Computed values

NiTe [Cmcm] was studied in r2SCAN, where its theoretical band gap E<sub>g</sub> equals 0.00 eV. Within r2SCAN+rVV10, Nb<sub>3</sub>SeS<sub>4</sub> [P-6m2, no. 187] is found to have a theoretical band gap E<sub>g</sub> of 0.00 eV. Ca<sub>2</sub>SeS [P-6m2, no. 187] was studied in r2SCAN, where its theoretical band gap E<sub>g</sub> equals 2.76 eV. Within r2SCAN+U, Ti<sub>6</sub>Mg<sub>2</sub>Ba<sub>2</sub>Li<sub>6</sub>O<sub>19</sub> [R-3, no. 148] is found to have a theoretical band gap E<sub>g</sub> of 3.65 eV. CaPo [Fm-3m] was studied in DD-RSH-CAM with spin-orbit coupling, where its theoretical band gap E<sub>g</sub> equals 1.62 eV. BiP<sub>7</sub> [P2<sub>1</sub>3, no. 198] was studied in HSE06, where its theoretical band gap E<sub>g</sub> equals 2.08 eV. KBaZrNbO6 [F-43m] was studied in HSE06, where its theoretical band gap E<sub>g</sub> equals 3.72 eV. RbNaLiTlF6 [C2/c] was studied in r2SCAN, where its theoretical band gap E<sub>g</sub> equals 4.30 eV. NaSi<sub>3</sub>As<sub>3</sub> [P6<sub>3</sub>/m, no. 176] was studied in HSE06, where its theoretical band gap E<sub>g</sub> equals 1.56 eV. yellow thallium monoiodide was studied in HSE06+D3, where its theoretical band gap E<sub>g</sub> equals 2.55 eV. Experimentally, it has a band gap of 2.8 eV. samarium dioxymonocarbonate [Pbcn, no. 60] was studied in r2SCAN (remark: 4f levels left out), where its theoretical band gap E<sub>g</sub> equals 4.96 eV. Within r2SCAN+U, CdBaO<sub>2</sub> [P3<sub>1</sub>21, no. 152] is found to have a theoretical band gap E<sub>g</sub> of 2.09 eV. Within HSE06, ZnRb<sub>2</sub>Se<sub>2</sub> [Ibam, no. 72] is found to have a theoretical band gap E<sub>g</sub> of 3.17 eV. Within HSE06, Al<sub>2</sub>Sr<sub>3</sub>Si<sub>3</sub>O<sub>12</sub> [Ia-3d, no. 230] is found to have a theoretical band gap E<sub>g</sub> of 6.41 eV. gold [P6<sub>3</sub>/mmc, no. 194] was studied in r2SCAN+rVV10, where its theoretical band gap E<sub>g</sub> equals 0.00 eV. In the lab, Au (Fm-3m) shows a band gap of 0 eV (a metal, no gap). potassium bismuthate [R-3, no. 148] was studied in HSEsol, where its theoretical band gap E<sub>g</sub> equals 2.88 eV. Experiment gives KBiO3 (phase not stated) a band gap of 2.04 eV. Within HSE06, HfK<sub>2</sub>Te<sub>3</sub> [C2/m, no. 12] is found to have a theoretical band gap E<sub>g</sub> of 1.99 eV. Mg4HgS5 [I4/m] was studied in HSE06 with spin-orbit coupling, where its theoretical band gap E<sub>g</sub> equals 1.45 eV. Bi<sub>10</sub>Hg<sub>4</sub>Pt<sub>9</sub>Pd<sub>4</sub> [P-1, no. 2] was studied in r2SCAN+rVV10, where its theoretical band gap E<sub>g</sub> equals 0.00 eV. Mg6AsPN2 [R32] was studied in HSE06, where its theoretical band gap E<sub>g</sub> equals 2.34 eV. SnCd<sub>3</sub>P<sub>2</sub>Se<sub>2</sub> [P-4m2, no. 115] was studied in HSE06, where its theoretical band gap E<sub>g</sub> equals 0.91 eV. ThAl<sub>2</sub>CaO<sub>6</sub> [P2<sub>1</sub>/m, no. 11] was studied in r2SCAN, where its theoretical band gap E<sub>g</sub> equals 5.03 eV. germanium monoarsenide [R-3, no. 148] was studied in HSE06, where its theoretical band gap E<sub>g</sub> equals 1.81 eV. Experiment gives GeAs (monoclinic layered, C2/m) a band gap of 0.8 eV (single crystal, 77 K, scanning tunnelling spectroscopy). Ga<sub>4</sub>Ti<sub>7</sub>B<sub>8</sub> [P-6m2, no. 187] was studied in r2SCAN, where its theoretical band gap E<sub>g</sub> equals 0.00 eV. Within r2SCAN+rVV10, CdHg<sub>2</sub>MgSe<sub>4</sub> [I-42m, no. 121] is found to have a theoretical band gap E<sub>g</sub> of 0.64 eV. Within HSE06, Mg<sub>3</sub>S<sub>2</sub>O<sub>12</sub>Se [Cmcm, no. 63] is found to have a theoretical band gap E<sub>g</sub> of 6.25 eV. Ta<sub>2</sub>SnZr<sub>4</sub>O<sub>14</sub> [C2/c, no. 15] was studied in HSE06, where its theoretical band gap E<sub>g</sub> equals 3.26 eV. Pd<sub>3</sub>K<sub>4</sub>Se<sub>2</sub> [P-3m1, no. 164] was studied in HSE06, where its theoretical band gap E<sub>g</sub> equals 0.49 eV. BiSn<sub>2</sub>Sr [R-3m, no. 166] was studied in r2SCAN, where its theoretical band gap E<sub>g</sub> equals 0.00 eV. Within HSE06, Be4Si3C5 [I-4m2] is found to have a theoretical band gap E<sub>g</sub> of 1.69 eV. scandium sesquioxide [R-3c, no. 167] (start: r²SCAN) was studied in GW (G0W0@r2SCAN), where its theoretical band gap E<sub>g</sub> equals 6.82 eV. In experiments on Sc2O3 (cubic, Ia-3), the band gap is 6.0 eV. Ca<sub>3</sub>LiSbO<sub>6</sub> [R-3c, no. 167] was studied in HSE06, where its theoretical band gap E<sub>g</sub> equals 5.47 eV.